How well do first-principles methods describe C2H9Cl2N5 (P21/c)?

Volume: calculated: r2SCAN+rVV10 9.56 Å³/atom | measured: 9.96 Å³/atom (298 K, diffraction)